DFT results

We ran MACE-MPA-0 (machine-learned potential) on Ni6Co4CuAl in Imm2 and found that its formation energy is -0.08 eV/atom.

When tetragonal Mn5VTa4 in P4/mmm is calculated with MVS, the average DOS within approximately ±0.2 eV of the Fermi level is 0.320 states/eV per atom.

We ran r2SCAN meta-GGA on a neutral O interstitial in HfNbMnCo in F-43m (32-atom cell) and found that its average DOS within approximately ±0.4 eV of the Fermi level is 0.514 states/eV per atom, its spin polarization near EF is 44.05 %, its total magnetization of the cell is 9.065 Bohr magnetons and its maximum site-projected spin moment is 1.350 Bohr magnetons.

When the (100) surface of tetragonal Ni3B in I-4 (slab thickness = 8.3 Å) is calculated with r2SCAN+rVV10, the surface formation energy is 2.83 J m-2.

We ran r2SCAN meta-GGA on the (100) surface of tetragonal ZnSrAsF in P4/nmm (slab thickness = 8.1 Å) and found that its surface formation energy is 0.76 J m-2.

We ran DFT-LDA on cubic TaZrBa2O6 in Fm-3m and found that its average DOS within approximately ±0.4 eV of the Fermi level is 0.186 states/eV per atom, its Hill shear modulus is 98.48 GPa, its Young's modulus (Voigt–Reuss–Hill average) is 252.0 GPa, its maximum zone-centre phonon frequency ω_max of the modelled cell is 789.7 cm⁻¹, its excess enthalpy over a mechanical mixture of Pm-3m BaTaO3 and Pm-3m BaZrO3 is -7.075 meV atom⁻¹ and its Poisson's ratio νH in the Hill approximation is 0.280.

When a neutral tin monovacancy in monoclinic Cr3Sn2Se8 in C2/m (26 atoms per supercell) is calculated with r2SCAN meta-GGA, the average DOS within approximately ±0.4 eV of the Fermi level is 0.267 states/eV per atom, the spin polarization near EF is 39.79 %, the total magnetization of the cell is 15.3 Bohr magnetons and the maximum site-projected spin moment is 3.145 Bohr magnetons.

When the (010) surface of orthorhombic CrMo4W4 in Fmmm (slab thickness = 14.0 Å) is calculated with SG4 (remark: doubtful: it includes the strain energy of another functional's geometry), the surface formation energy is 3.68 J m-2.

When monoclinic KAsF6 in C2/m is calculated with r2SCAN+rVV10, the calculated minimum vertical band gap is 6.631 eV.

When TiNiAl6 in C2/m is calculated with PET-OMat-S (machine-learned potential) (remark: without LO-TO splitting), the maximum zone-center phonon frequency (no LO-TO splitting) is 352 cm⁻¹.

When monoclinic AgSrO2 in C2/m is calculated with DD-RSH-CAM, the calculated maximum bandgap in the neighbourhood of the Fermi energy is 1.814 eV and the calculated gap between the highest occupied and lowest unoccupied levels is 1.814 eV.

When Ge substituting for Si (site 4 of 4) in Hf2PdNiSi4 in Pm (1 in 16) is calculated with GGA-PBEsol, the energy of substitution is 0.16 eV.

We ran optB86b-vdW on an iridium dopant on a nickel site in L12 Ni3Si (on 1 of 24 sublattice sites) and found that its average DOS within approximately ±0.4 eV of the Fermi level is 0.687 states/eV per atom.

When Cd substituting for Sn (site 1 of 8) in AuCuSn2 in P3m1 (1 in 24) is calculated with MACE-MPA-0 (machine-learned potential), the energy of substitution is 0.13 eV.

We ran r2SCAN meta-GGA on hexagonal AlGaZn2Zr2 in P-6m2 and found that its formation energy is -0.53 eV/atom.

When monoclinic Pt2Nb3TiTa2 in C2 is calculated with MS2, the volume is 16.9 Å³/atom.

We ran r2SCAN meta-GGA on monoclinic PtNbGe in P2_1/m and found that its average DOS within approximately ±0.4 eV of the Fermi level is 0.472 states/eV per atom.

When Re substituting for Ta in KTaO3 in Pm-3m (1 in 7) is calculated with MS0, the calculated maximum bandgap in the neighbourhood of the Fermi energy is 1.356 eV and the calculated gap between the highest occupied and lowest unoccupied levels is 0.000 eV. Experiment gives undoped KTaO3 (Pm-3m) a band gap of 3.5 eV (powder, diffuse reflectance).

We ran MACE-MPA-0 (machine-learned potential) on monoclinic Li2GeZrSe4 in P2/m and found that its Hill shear modulus is 24.71 GPa, its Young's modulus (Voigt–Reuss–Hill average) is 61.86 GPa and its Poisson's ratio νH in the Hill approximation is 0.252.

We ran GW (G0W0 from r2SCAN) on a silver dopant on an aluminum site in rhombohedral AlBiO3 in R3c (on 1 of 8 sublattice sites) (remark: doubtful) and found that its calculated maximum bandgap in the neighbourhood of the Fermi energy is 2.096 eV.

We ran rev-vdW-DF2 on Hf2PtSe4TeS in Cm (remark: doubtful: the cell and its end members may not have kept one structure) and found that its excess enthalpy over a mechanical mixture of Cm Hf2PtSe4Te2 and Cm Hf2PtSe4S2 is -21.55 meV atom⁻¹.

When triclinic In4Ba9N in P-1 is calculated with r2SCAN meta-GGA, the unit cell dimension a is 5.962 Å, the lattice parameter b is 10.38 Å and the c lattice constant is 10.38 Å.

We ran DFT-LDA on the (100) surface of CsRb2MgBr5 in Immm (5.2 Å film) and found that its ionization potential is 5.42 eV.

We ran HSE06 hybrid DFT on tetragonal Co2EuP2 in I4/mmm and found that its average DOS within approximately ±0.2 eV of the Fermi level is 0.324 states/eV per atom, its spin polarization near EF is 13.02 % and its maximum site-projected spin moment is 6.805 Bohr magnetons.